tetragonal Al2 Cu1 Mn1 Pt2 Ti2 (No. 115), aluminum-site germanium (Ge_Al), 1 in 8 by r²SCAN → density of states within about 0.4 eV of the Fermi level 0.436 states/eV per atom
rhombohedral Ge1 Mg1 O6 Sc2 (No. 146), scandium-site yttrium (Y_Sc) (site 1 of 2), 1 in 14 by HSE → theoretical widest gap near the Fermi level 6.244 eV, theoretical gap between filled and empty levels 6.244 eV
tetragonal Al1 Ge2 Pd7 (No. 139), germanium-site arsenic (As_Ge), 1 in 6 by GGA-PBEsol → density of states within about 0.4 eV of the Fermi level 0.317 states/eV per atom
cubic Ge3 P4 (No. 215), germanium-site silicon (Si_Ge), 1 in 24 by r²SCAN+SOC → substitution energy -0.4 eV
orthorhombic Te (tellurium) (No. 19) by WC → theoretical smallest direct gap 0.699 eV; vs lab value: Te (trigonal, P3121): band gap 0.32 eV (quoted from earlier literature)
Ca3 Ga4 Si2, thin film exposing the (110) face, about 8 Å thick (on the ordered crystal's own axes) by vdW-DF-C09 → work function 3.8 eV
monoclinic O6 Pt2 Sn1 (No. 12) by r²SCAN+D3(BJ)-ATM → theoretical smallest direct gap 2.180 eV
cubic B1 Ni6 Y2 (No. 225) by r²SCAN+rVV10 → formation energy -0.4 eV per atom
tetragonal Al4 Co5 W1 (No. 123), (101) facet, 10.9 Å film by SG4 → density of states within about 0.2 eV of the Fermi level 0.751 states/eV per atom
tetragonal H5 La2 (No. 141), neutral carbon interstitial (C_i), 28-atom cell, H-rich by r²SCAN → formation energy 1.2 eV
orthorhombic B2 Co1 Nb1 (No. 62), (010) facet, 4.7 Å film by HSE → theoretical band gap 0.0 eV
tetragonal In1 Pd2 U2 (No. 127), (100) facet, 11.2 Å film by SOGGA (remark: doubtful: it includes the strain energy of another functional's geometry) → surface energy 1.8 J/m²
cubic In2 Mg6 N1 (No. 225) by r²SCAN+D3(BJ)-ATM+SOC → volume 19 Å³ per atom
monoclinic Ag2 Al2 Cu3 (No. 12), (001) facet, 13.8 Å film by r²SCAN → mean distance to the nearest neighbour 2.530 Å, distance between the film's outermost nuclei 12.55 Å, shortest distance between two atoms 2.441 Å
Ta2W2S3Se5 (Pm), neutral W vacancy (next to 1 S and 5 Se), 24-atom cell, from the pure elements by r²SCAN+SOC (remark: doubtful: it includes the strain energy of another functional's geometry) → formation energy 4.6 eV
orthorhombic Se1 Te1 W1 (No. 59), 2D sheet, 2 layers by HISS → theoretical band gap 1.6 eV